DFT results

r2SCAN+D3(BJ) gives C3H3BrN2O3 in P21/m a compression modulus of 12 GPa.
PBEsol predicts that Sc2HfZr2Co2 in P1, no. 1 ([100] axis strained uniaxially by +2%) has a ΔE vs. the undeformed cell of 2.323 meV per atom and a longitudinal stress in uniaxial tension (+) or compression (−) of 1.867 GPa.
PBEsol gives CaCo3SiGe3O12 in R-3, no. 148 (remark: doubtful: the gap is so narrow that the bands may be inverted) an orientationally averaged effective hole mass (harmonic average) of 6.561 m0.
PET-OMat-S (machine-learned potential) predicts that Mn4Ir2Co in R-3m, no. 166 has a heat of formation of 0.07 eV/atom.
r2SCAN gives CoRhNi10 in I4/mmm, no. 139 (under +2.25% shear between [001] and [110]) a net spin moment of 0.87 μB/atom.
MACE-MPA-0 (machine-learned potential) predicts that Au2HgSnS2Te2 in Fmm2, no. 42 has a heat of formation of -0.11 eV/atom.
PBEsol+DMFT gives Mn5B2Sn in I4/mcm, no. 140 a maximum dynamically screened moment of a d shell in the paramagnetic state of 1.554 μB and a max. instantaneous d moment of 2.386 μB.
HISS+SOC gives C4H4N6Te5 in P21/c, no. 14 a theoretical band gap of 1.46 eV.
LDA predicts that PbFBr in Cmcm, no. 63 (initially P21/m) (remark: doubtful: it includes the strain energy of another functional's geometry) has an energy relative to the Cmcm phase of -0.11 meV per atom.
PBEsol gives Cs2TiI6 in Fm-3m, no. 225 an average volume per atom of 40.5 Å^3/atom.
MS-B86bl predicts that CoPtNi2Al4 in I4mm, no. 107 (remark: doubtful: it includes the strain energy of another functional's geometry) has a heat of formation of -0.75 eV/atom.
PBEsol gives W2B in I4/mcm, no. 140 (under uniaxial strain of -2.25% in the [001] direction, other dimensions fixed) a theoretical band gap of 0.00 eV. Experimentally, unstrained W2B (I4/mcm) has a band gap of 0 eV (a metal, no gap).
rev-vdW-DF2 predicts that CdSn2ZnO4 in Imm2, no. 44 has a theoretical direct band gap of 1.160 eV.
LDA predicts that Pt5NiPd4 in P4/mmm has a density of states N(E) averaged over approximately EF ± 0.2 eV of 1.820 states/eV per atom and a maximum spin magnetic moment on a single atom of 0.000 μB.
r2SCAN gives Cd5HgO6 in C2/m a shortest Cd–neighbor distance in the first coordination shell of 2.309 Å and a maximum first-shell bond length around cadmium of 2.391 Å.
PBEsol gives MgNiGe2 in Cmcm, no. 63 (remark: without LO-TO splitting) a highest Γ-point phonon frequency of 302 1/cm.
PET-OMAD-S (machine-learned potential) predicts that Hf5Ta in P-62m has a heat of formation of 0.07 eV/atom.
PBEsol predicts that MgHgGe2P4 in I-4, no. 82 (under uniaxial strain of +2.4% in the [001] direction, other dimensions fixed) has a theoretical band gap of 0.86 eV.
r2SCAN predicts that AgIn2Bi in R3m has a unit-cell parameter a of 4.539 Å, a length of lattice vector c of 18.20 Å, a mass per unit volume of 8.382 g/cm3 and a mean nearest-neighbour distance of 2.925 Å.
optPBE-vdW gives MnBr3 in R-3 (spins alternating (0001) planes) a net spin moment of 0.00 μB/atom.
r2SCAN gives TaCo in Pm-3m, no. 221 (under biaxial strain of -1% in the (001) plane) (remark: not the ground state) a mean in-plane stress (negative in compression) of -3.359 GPa.
PBEsol gives Cd3Zn4SSe6 in Cm, no. 8 ([010] axis strained uniaxially by +0.75%) an orientationally averaged effective hole mass (harmonic average) of 0.206 m0, a ΔE vs. the undeformed cell of 0.212 meV per atom and a longitudinal stress in uniaxial tension (+) or compression (−) of 0.457 GPa.
HSE06 predicts that Y2AuPd3 in P4mm, no. 99 (under uniaxial strain of +1.5% in the [100] direction, other dimensions fixed) has a ΔE vs. the undeformed cell of 1.753 meV per atom and a longitudinal stress in uniaxial tension (+) or compression (−) of 1.861 GPa.
PBEsol predicts that MgTa2O6 in P42/mnm, no. 136 has a conduction-band effective mass of 1.42 m0.
r2SCAN predicts that Cd2Zn4S5Te in P3, no. 143 has a conduction-band effective mass of 0.17 m0.
r2SCAN predicts that SrSO3 in P21/m has an average distance from the Sr site to its 9 nearest neighbors of 2.701 Å.
HISS gives IrTi4Al5 in P4/mmm, no. 123 a density of states N(E) averaged over approximately EF ± 0.2 eV of 0.464 states/eV per atom, a shear modulus (VRH average) of 99.74 GPa, a Young's modulus E in the Hill approximation of 241.7 GPa, a C11 of 294.4 GPa, a C12 of 57.56 GPa and a C13 of 90.54 GPa.
rVV10 predicts that PbFe4As10O22 in P-1 (+0.5% biaxial strain in the (001) plane) (remark: not the ground state) has a lowest zone-center optical phonon frequency (negative if imaginary) of 36.11 1/cm.
r2SCAN predicts that Hf2Re3Fe in R-3m, no. 166 has a density of states N(E) averaged over approximately EF ± 0.2 eV of 0.585 states/eV per atom, a spin polarization around the Fermi energy of 2.23 % and a maximum spin magnetic moment on a single atom of 2.665 μB.
PBEsol gives Ce2STeH2 in P-3m1, no. 164 (remark: doubtful) a density of states N(E) averaged over approximately EF ± 0.2 eV of 2.539 states/eV per atom.
B1WC gives GaBN2 in P-4m2, no. 115 ([110] axis strained uniaxially by +1%) a theoretical band gap of 4.26 eV.
HSEsol gives Au4Ag3CdIn in P-1, no. 2 (P-1 site ordering, fraction of unlike pairs = 67%) a theoretical band gap of 0.00 eV.